Simulation summary

DFT-r2SCAN predicts that the point defect Ce(Al)× in CeIrAlH₂ (P6₃/mmc) (calculated in a cell of 30 atoms) has a density of states within about 0.4 eV of the Fermi energy of 0.687 states/eV per atom, a spin polarization P close to the Fermi level of 38.53 % and a largest on-site spin moment of 0.931 μB.
vdW-DF3-opt1 predicts that a neutral Al interstitial in SrPtCuAl5 (Imm2) (32-atom cell) has a density of states within about 0.4 eV of the Fermi energy of 0.302 states/eV per atom.
MACE-MPA-0 (machine-learned potential) gives the point defect Sn(Mg) (next to 2 Cu, 2 La and 8 Mg) in Mg₄LaCu (P6̄2m) (1 in every 24 substituted) a substitutional energy of -0.95 eV.
DFT-r2SCAN predicts that CaTiS3 (I4/mcm) has a volume per atom of 20.2 Å³/atom.
r2SCAN+rVV10 gives the (010) facet of Pb₃Zn₂S₅ (C2/m) (8.2 Å thick film) an ionisation energy of 5.17 eV.
DFT-r2SCAN gives the point defect In(Mg) in MgLaSn (P6₃/mmc) (1 in every 12 substituted) a unit-cell parameter a of 4.981 Å, a unit cell dimension c of 7.794 Å, a mean dopant-site bond length (CN = 3) of 2.952 Å and a lattice volume change on a per-atom basis of 0.146 %.
DFT-HSE06 gives a (110) film of Sc3GaO (about 13 Å thick (on the ordered crystal's own axes), with Y for the outermost Sc) a computed energy gap of 0.00 eV.
Measurements on SnAu (P63/mmc) find a volume of 22.35 Å³/atom (diffraction). PET-MAD-S 1.6 (machine-learned potential) predicts that SnAu (Pm3̄m) has a volume per atom of 21.6 Å³/atom.
DFT-r2SCAN gives the point defect V(Sr)× in SrMg₂Ag₉ (R3̄m) (48-atom host supercell, chemical potentials taken from the elemental phases) an E_f of 2.52 eV.
DFT-HSE06 gives the (100) surface of WMoC2 (Imm2) (4.3 Å film) a density of states within about 0.2 eV of the Fermi energy of 0.496 states/eV per atom.
DFT-r2SCAN gives the (11-20) surface of Zr3C (R-3m) (9.7 Å film) a density of states within about 0.2 eV of the Fermi energy of 1.103 states/eV per atom.
DFT-r2SCAN gives the (112̄0) facet of ordered In₀.₅Ga₀.₅As₀.₂₅Sb₀.₇₅ (P3m1) (6.6 Å thick film) a surface energy per unit area of 0.39 J m⁻².
rVV10 predicts that a nanosheet of ZrOTe (P4/nmm) (layer count 2) has an EA of 4.68 eV.
DFT-HSE06 predicts that the (010) surface of W2GeSi3 (Immm) (11.9 Å film) has a density of states within about 0.2 eV of the Fermi energy of 0.215 states/eV per atom.
DFT-PBEsol predicts that the point defect Al(Si) in V₃Mo₃Si₂ (R32) (1 in every 8 substituted) has a density of states within about 0.4 eV of the Fermi energy of 0.559 states/eV per atom.
DFT-HSE06 gives the point defect Ag(Mo) in hexagonal MoTe₂ (1 in every 8 substituted) (remark: doubtful) a net spin magnetic moment per cell of 0.500 μB and a largest on-site spin moment of 0.648 μB.
DFT-HSE06 predicts that La₂Zn₂Al₃ (Cmcm) has a density of states within about 0.4 eV of the Fermi energy of 0.405 states/eV per atom, a Hill shear modulus of 47.46 GPa, a modulus of elasticity (Hill average) of 114.6 GPa and a Poisson's ratio (Voigt–Reuss–Hill average) of 0.207.
rMS-RPBEl predicts that the point defect Bi(Si) in Ni₆SiSb (P4/mmm) (1 in every 4 substituted) has a density of states within about 0.4 eV of the Fermi energy of 0.701 states/eV per atom.
DFT-r2SCAN predicts that the point defect C(O) (next to 2 Sn) in Ba₃ScSn₂O₉ (P3̄m1) (1 in every 18 substituted) (remark: doubtful: the average over energy may be far from the value at the Fermi level itself, and can even change the other way) has a density of states within about 0.4 eV of the Fermi energy of 0.218 states/eV per atom.
PET-OMAD-S (machine-learned potential) predicts that the point defect Pd(Pt)× (site 1 of 2) in Pt₄Pd₅In₄ (P1̄) (26-atom host supercell, chemical potentials taken from the elemental phases) has an E_f of -0.23 eV.
DFT (LDA) predicts that Ir substituting for Cr in rock-salt CrN (Fm-3m) (1 in 16) (remark: not the ground state) has a density of states within about 0.4 eV of the Fermi energy of 1.053 states/eV per atom and a spin polarization P close to the Fermi level of 49.47 %.
In experiments on undoped ZrS3 (P21/m), the band gap is 2.0 eV (roughly, at an unstated temperature). HSE06+D3(BJ) predicts that the point defect Cu(S) (site 1 of 3) in ZrS₃ (P2₁/m) (1 in every 24 substituted) (remark: doubtful) has a computed largest energy gap near the Fermi level of 1.175 eV and a net spin magnetic moment per cell of 1 μB.
DFT-r2SCAN predicts that Pt5Ni3Si8 (Pm) has a density of states within about 0.4 eV of the Fermi energy of 0.250 states/eV per atom.
DFT-r2SCAN predicts that a neutral Al vacancy in CuAlSe2 (P42/m) (32-atom cell) has a computed E_gap (HOMO-LUMO) of 0.000 eV.
HISS predicts that Co₃NiCu₂ (P6̄m2) has a largest on-site spin moment of 2.135 μB.
DFT-PBEsol predicts that VRuGa (I4mm) (remark: without LO-TO splitting) has a top zone-centre optical mode of 333 cm-1.
DFT-HSE06 predicts that the (112̄0) facet of BaLaNO (R3m) (9.4 Å thick film) has a mean nearest-neighbour (NN) spacing of 2.338 Å, a distance between the top and bottom atomic planes of the slab of 7.709 Å and a shortest interatomic contact of 2.158 Å.
r2SCAN+rVV10 predicts that the point defect V(Sc)× in YSc₂Al₃N₆ (P3̄m1) (calculated in a cell of 48 atoms) (remark: doubtful: the moment doesn't fit the electron count, so bands are partly filled on this k-mesh) has a net spin magnetic moment per cell of 2.058 μB and a largest on-site spin moment of 0.345 μB.
r2SCAN+rVV10 predicts that SrCu (P6₃/mmc) (remark: doubtful) has a density of states within about 0.4 eV of the Fermi energy of 0.535 states/eV per atom.
DFT-r2SCAN predicts that O substituting for P (site 4 of 4) in Nb8As3P5 (Amm2) (1 in 10) has a unit-cell parameter a of 3.344 Å, a lattice parameter b of 6.757 Å, a unit cell dimension c of 23.09 Å, a mean dopant-site bond length (CN = 6) of 2.461 Å and a lattice volume change on a per-atom basis of -1.691 %.
DFT-HSE06 predicts that the point defect Pb(Sn) in YZnSn (P6₃/mmc) (1 in every 12 substituted) has a substitutional energy of 0.45 eV.
SevenNet-l3i5 (machine-learned potential) gives the (100) facet of GaB₂P₃ (Imm2) (6.7 Å thick film) a surface energy per unit area of 1.02 J m⁻².